First-principles data

We ran PET-OMat-S (machine-learned potential) on ordered Hf₀.₂Ti₀.₈C [R3̄m] (+3% uniaxial strain along [11-20]) and found that its atomic volume is 10.9 Å3/atom. We ran DFT-HSE06 on AsGa₂In₂Sb₃ [R3̄m] (remark: doubtful) and found that its electronic density of states near the Fermi level (within about 0.2 eV) is 0.427 states/eV per atom. When Al₅Mn₄Pd [P4/mmm] is calculated with MVS, the electronic density of states near the Fermi level (within about 0.2 eV) is 0.556 states/eV per atom, the spin polarization around the Fermi energy is -10.38 % and the largest on-site spin moment is 2.994 μB. We ran DFT-HSE06 on HgLi₈ [I4/mmm] (remark: doubtful: it includes the strain energy of another functional's geometry) and found that its formation enthalpy is -0.13 eV atom⁻¹. We ran GFN1-xTB (tight binding) on Bi₂Te₃ [Fdd2] (-1% biaxial strain in the (100) plane) (remark: doubtful: it relaxed to a cell whose proportions differ from the given one's by over 8%) and found that its atomic volume is 28.7 Å3/atom. As measured, unstrained Bi2Te3 (R-3m) has a volume of 33.87 Å³/atom (diffraction). We ran PBEsol+DMFT on 1T-Se₂Ti (at 0.5 GPa) and found that its largest lasting magnetic moment of any d shell in the paramagnetic regime is 0.051 μB, its max. instantaneous d moment is 1.472 μB and its m*/m_band is 1.092. We ran optB88-vdW on WInOBr4 [C2/m] (-1.5% biaxial strain in the (100) plane) and found that its electronic density of states near the Fermi level (within about 0.2 eV) is 0.804 states/eV per atom. When AsW [Cmcm] is calculated with DFT-HSE06, the formation enthalpy is 0.15 eV atom⁻¹.